Computed values

tetragonal BiNi₂Y₅ [#140]; r²SCAN; bulk modulus K 63 GPa
tetragonal Pb₄NiCs [#140]; r²SCAN; theoretical density 8.35 g/cm3; E_compound − E_competing phases 91 meV per atom; atomisation energy per atom 2.86 eV/atom; DOS(EF) 0.80 per eV per atom
cubic Fe₄YLu [#216]; phonons alone in PBEsol, with the spins held in order, at 300 K (remark: relaxed again to a volume 9% smaller than its try's); electron-phonon resistivity ρe-ph at T = 300 K 24.25 uOhm cm; electron MFP for e-ph scattering ℓe-ph(300 K) 5.0 nm
stannite CuZn2GaSe4 [I-42m]; phonons at Γ and the response to a field (r²SCAN); static dielectric constant εs (AMSET input) 10.4; effective phonon energy for polar optical scattering 30 meV
low-temperature 2H-MnBaO₃; r²SCAN+U, at 300 K with vibrations; V(300 K) from r2SCAN+U including phonons 13.95 Å³ per atom; vs measured: volume = 13.46 Å³/atom (diffraction)
CaLa2ZnTi2O9 [P21/c]; HSE06; high-frequency dielectric constant ε∞ 4.70; lowest Γ-point optical vibrational wavenumber 65 1/cm; highest optical phonon frequency for q → 0 including the nonanalytic term 759 1/cm
rhombohedral Be₃V₂Si [#166]; r²SCAN; bulk resistivity at room temperature 12.8 uOhm cm
PtNbO2 [P-6m2]; r²SCAN; modulus of elasticity in shear 114 GPa; tensile modulus 295 GPa
hexagonal TaLuB₄(112̄4) slab [#191]; r²SCAN; E_surf 2.83 J/m²
gamma-TaON; G0W0 from r²SCAN (with r²SCAN's spin-orbit coupling added); computed G0W0+SOC direct band gap 3.69 eV; computed difference between the direct and fundamental band gaps (G0W0+SOC) 0.20 eV
Ni2GeO4 [Pnma]; r²SCAN+U; modulus of elasticity in shear 72 GPa; tensile modulus 186 GPa
tetragonal Hg₂GeSe₄ [#121], carriers: holes; PBEsol, with HSE06's band energies; full-matrix-element hole mobility along the axis where it is largest 120 cm²/Vs; hole mobility perpendicular to the c axis in a tetragonal, trigonal or hexagonal crystal 120 cm²/Vs; hole mobility parallel to the c axis of a uniaxial crystal 72 cm²/Vs; p-type weighted mobility μp(md*/m0)^(3/2) 23 cm²/Vs; hole momentum relaxation time 29 fs; magnitude of the Seebeck coefficient at a hole concentration of 10¹⁸ cm⁻³ in that model 350 μV K⁻¹
hexagonal InNiSc [#189]; isotropic Eliashberg theory in r²SCAN; isotropic Eliashberg Tc (r2SCAN) 2.9 K
rhombohedral NbTiBaTlO₆ [#160]; HSE06; computed minimum direct band gap 2.44 eV; computed band gap in the presence of spin-orbit coupling 2.25 eV
tetragonal Ag₃Ti₄ [#139]; r²SCAN; modulus of elasticity in shear 45 GPa; tensile modulus 121 GPa
C17H50Br [P1]; r²SCAN+rVV10; enthalpy of formation -0.20 eV/atom
CuZn2GaS4 [P2221], (210) surface; r²SCAN; valence band maximum below the vacuum level 5.40 eV
hexagonal Hg₃Ag [#187]; G0W0 from r²SCAN; τe at 2 eV (G₀W₀) 14.7 fs; G0W0 electron inelastic mean free path at 2 eV 18.5 nm; G0W0 electron inelastic mean free path at 5 eV 3.8 nm; quasihole lifetime at 2 eV from one-shot GW 11.0 fs; hole IMFP at 2 eV (G0W0) 11.0 nm
SnTe [R3m], temperature: 300, bands: hse06, carriers: holes, doping: 19; r²SCAN's bands fitted to HSE06's (with spin-orbit coupling); energy gap Eg of the band structure used, at the HSE06+SOC level 0.39 eV
hexagonal Hf₃GaN₂ [#194]; r²SCAN+rVV10, for the best-conducting or the mean polarisation (remark: above a zero of ε1 at 0.43 eV that is too damped to count); lowest plasmon energy for the electric field along the most conductive direction or averaged over directions 15.90 eV
trigonal Ti₁₂La₁₄O₄₅(0001) slab [#147]; r²SCAN; valence band maximum below the vacuum level 5.21 eV
trigonal Ti₂Bi₂O₇ [#145]; r²SCANh; static dielectric constant ε0 114.3; vs measured: Ti2Bi2O7 (Fd-3m): static permittivity = 104
monoclinic Hf₃ScS₆(101̄) slab [#12]; r²SCAN+rVV10; E_surf 0.78 J/m²
tetragonal AlZn₂Ta [#123], spin-orbit: if heavy; the bands' velocities (r²SCAN, with PBEsol's spin-orbit correction); Drude plasma energy at the r2SCAN level, with any correction for the spin-orbit interaction 5.17 eV
ReIrB [P63mc]; r²SCAN, with independent particles; imaginary refractive index k of the film at 193 nm 2.17; refractive index n of the film at 193 nm 1.64; absorber thickness for OD = 3 at λ = 193 nm 50 nm
orthorhombic TiPtCdCuO₆ [#17], temperature: 300; Boltzmann equation in PET-MAD, on a structure that the potential relaxed and DFT didn't; off-diagonal fraction κOD/κL at 300 K (phonon Boltzmann transport, MLFF) 11.54 %; relative contribution of four-phonon processes to the scattering of heat-carrying modes at 300 K, from the Boltzmann transport equation with a machine-learned potential 10.5 %; phonon mean free path at 50% cumulative lattice thermal conductivity at 300 K (BTE, machine-learning potential) 20.2 nm; a-axis lattice thermal conductivity at 300 K (BTE, machine-learned potential) 8.17 W m⁻¹ K⁻¹; bb component of the lattice thermal conductivity tensor at 300 K (BTE with MLIP force constants) 2.98 W m⁻¹ K⁻¹; κph ∥ c (300 K, BTE, ML potential) 6.13 W m⁻¹ K⁻¹
CuAu-ordered CuAlSe2 [P-4m2]; r²SCAN, harmonic; r2SCAN-calculated lowest optical vibrational frequency at Γ (minus sign for imaginary modes) 75 1/cm; highest q = 0 phonon frequency from the analytic part of the r2SCAN dynamical matrix 390 1/cm; lowest phonon frequency at cell-doubling wave vectors from r2SCAN (negative values denote imaginary modes) 48 1/cm; r2SCAN most negative phonon frequency (0 if no imaginary modes) 0 1/cm; highest frequency in the r²SCAN phonon dispersion 415 1/cm; ⟨ωph⟩ (r2SCAN) 186 1/cm
orthorhombic Ag₂BaGeS₄ [#23]; r²SCAN, averaged at 300 K, over all directions; average hole effective mass 0.49 mₑ
hexagonal Ti₂ZrB₆ [#191]; r²SCAN; line resistivity at 8 nm linewidth and 300 K (square cross-section, r2SCAN) 29.0 uOhm cm
tetragonal B₅CN₄ [#119]; r²SCAN; bulk modulus K 369 GPa
cubic TaCu₃Te₄ [#215]; Meep, on r²SCAN with the gap of HSE06; wire-grid PER at 248 nm 32.9 dB; TM transmittance of the wire-grid polarizer at 248 nm 45 %
ZrSn2O6 [Pca21]; r²SCAN; net spin moment 0.00 μB/atom